In4Te2SeS (P3m1), P3m1 order with 12% unlike pairs; MACE-MPA-0+D3(BJ) (machine-learned potential); volume: 32.0 A^3/atom
monoclinic Na2PbGeS4 (C2/m); PBE; density of electronic states g(E) within roughly 0.2 eV on either side of the Fermi level: 0.212 states/eV per atom
rock-salt InN; GFN1-xTB (tight binding); elastic-constant Debye temperature TD: 423.2 K; vs observed: InN (P63mc): Debye temperature 660 K (calorimetric, fit over narrow temperature range, heat capacity Debye fit)
InBPSb (R3m), at 3 GPa; HSE06@PBE; calculated band gap: 0.95 eV
hexagonal TaMoS2Se2 (P-6m2), biaxially strained by -1.5% in the (0001) plane; PBE+D3(BJ); volume: 18.7 A^3/atom
monoclinic ZnMnPO5 (C2/c); PBE+U; net magnetic moment μ: 0.50 μ_B/atom
tetragonal Sr3CuFe2O6 (P4/mmm); r²SCAN+rVV10; net magnetic moment μ: 0.64 μ_B/atom
rhombohedral In3Al2P5 (R3m); GFN1-xTB (tight binding); compression modulus: 68 GPa
cubic KCdF3; PBE; volume: 17.9 A^3/atom; vs observed: KCdF3 (Pnma): volume 16.13 Å³/atom (diffraction)
trigonal Hf2ZrMoN4 (P3m1), at 2.5 gigapascals; PBEsol; density of electronic states g(E) within roughly 0.2 eV on either side of the Fermi level: 0.395 states/eV per atom
hexagonal TiAs (P63/mmc); r²SCAN; volume: 17.3 A^3/atom
RbMg2AsSe (I-4m2); MACE-MPA-0 (machine-learned potential); elastic constant C44: 1.30 GPa; ν_VRH: 0.406